First-principles data

We ran PBE0 on Th₂S₃ [Pnma, orthorhombic] and found that its net moment is 0.00 μB/atom. We ran HSE06+D3 on chalcopyrite ZnSnAs₂ and found that its energy of formation is -0.22 eV/atom. Experiment gives it a formation enthalpy of -58.6 kJ/mol. When TlInP₂Se₆ [P1̄, triclinic] (using the r2SCAN-rVV10 relaxed structure) is calculated with G0W0 from r2SCAN, the calculated least direct gap is 2.61 eV. We ran revPBE on spinel Co₃O₄ and found that its volume is 9.7 Å³/atom. When it is measured, the volume is 9.43 Å³/atom (301 K, diffraction).